## B2 N1 P1 [Pmn21]
PET-OMAD-S (machine-learned potential) results
volume per atom: 8.5 Å^3/atom

## Cd3 Te8 Zn5 [R3m], under 6 GPa
PET-OMAD-S+D3(BJ) (machine-learned potential) results
volume per atom: 26.5 Å^3/atom

## Na1 S2 Ti1 [P-3m1], under 10 GPa
SCAN+rVV10 results
volume per atom: 16.0 Å^3/atom
observed: Na1 S2 Ti1 (R-3m) at ambient pressure: volume 17.87 Å³/atom (diffraction)

## F1 Na3 S1 [Pm-3m]
TM results
volume per atom: 16.8 Å^3/atom

## Ca2 N1 [R-3m]
rev-vdW-DF2 results
volume per atom: 23.9 Å^3/atom
observed: volume 24.02 Å³/atom (298 K, diffraction)

## Ge5 Sn1 [Cm], under 1 GPa
DFT-r2SCAN results
volume per atom: 24.4 Å^3/atom

## Ba2 Bi1 Ca2 S1 Sb1 [I4mm]
DFT-HSE06 results
volume per atom: 35.9 Å^3/atom

## Pt1 S6 Sn2 [C2/m], (001) in-plane biaxial strain of -1%
optPBE-vdW results
volume per atom: 22.6 Å^3/atom

## C6 F1 I2 N3 O6 [C2], [001] axis strained uniaxially by -2%
PET-MAD-S 1.6+D3(BJ) (machine-learned potential) results
volume per atom: 16.2 Å^3/atom

## Al2 In2 P3 Sb1 [R3m]
DFT-r2SCAN results
volume per atom: 25.0 Å^3/atom

## Bi1 Ca1 Cs1 [P4/nmm], under 3 GPa
SevenNet-l3i5 (machine-learned potential) results
volume per atom: 39.6 Å^3/atom

## TiSnS2Se2 [P-3m1]
rev-vdW-DF2 results
volume per atom: 22.6 Å^3/atom

## Au5 S4 Sb1 [P-1]
PET-MAD-S 1.6 (machine-learned potential) results
volume per atom: 22.3 Å^3/atom

## Co3 Ir1 Mo4 [Pmm2], under 4 GPa
PET-OMat-S (machine-learned potential) results
volume per atom: 13.3 Å^3/atom

## Br1 Co1 La1 Nb2 O7 [P4/mmm], (001) in-plane biaxial strain of -0.75%
DFT-PBEsol results
volume per atom: 14.5 Å^3/atom

## Ba1 Br12 Sn2 Sr1 [R-3m]
DFT-PBEsol results
volume per atom: 40.5 Å^3/atom

## O5 V2 [Pnma]
DFT-r2SCAN results
volume per atom: 12.7 Å^3/atom
observed: O5 V2 (Pmmn): volume 12.65 Å³/atom (diffraction)

## Ag3 Ni1 [P4/nmm]
EAM (force field) results
volume per atom: 15.8 Å^3/atom

## Ag4 Cd1 La5 [P4/mmm], (001) in-plane biaxial strain of +1%
DFT-PBEsol results
volume per atom: 27.0 Å^3/atom

## C4H6Te4 [P21/c]
HSE06+D3(BJ) results
volume per atom: 14.2 Å^3/atom

## Bi2 F1 In1 O4 [C2/m], (001) in-plane biaxial strain of +1.6%
PBEsol+D3(BJ) results
volume per atom: 14.0 Å^3/atom

## As2Se3 [C2/m]
r²SCAN+D3(BJ) results
volume per atom: 24.0 Å^3/atom
observed: volume 23.13 Å³/atom (diffraction)

## La2 Pb1 Ru2 Si1 [P4mm]
DFT-PBEsol results
volume per atom: 22.9 Å^3/atom

## BeSe2 [P63/mmc], at 2 GPa
GFN1-xTB (tight binding) results
volume per atom: 17.8 Å^3/atom

## Cd2 Hg3 S2 Se2 Te1 [Pm]
PET-OMAD-S+D3(BJ) (machine-learned potential) results
volume per atom: 27.2 Å^3/atom

## Lu1 Se5 [Cmcm]
rev-vdW-DF2 results
volume per atom: 26.6 Å^3/atom

## Hf2 O9 Sn1 Sr3 [P4/mmm], under 1.5 GPa
DFT-PBEsol results
volume per atom: 13.6 Å^3/atom

## Fe4 Ru1 Ti5 [P4/mmm]
BEEF-vdW results
volume per atom: 13.3 Å^3/atom

## Sn1 Ti3 [Pm-3m]
PET-OMat-S (machine-learned potential) results
volume per atom: 18.0 Å^3/atom

## La4NiO8 [Cmmm]
DFT-r2SCAN results
volume per atom: 13.8 Å^3/atom

## At6 C6 [P21/c]
SCAN+rVV10 results
volume per atom: 26.2 Å^3/atom

## Al1 As2 Ga2 N1 [P3m1]
DFT-PBEsol results
volume per atom: 18.7 Å^3/atom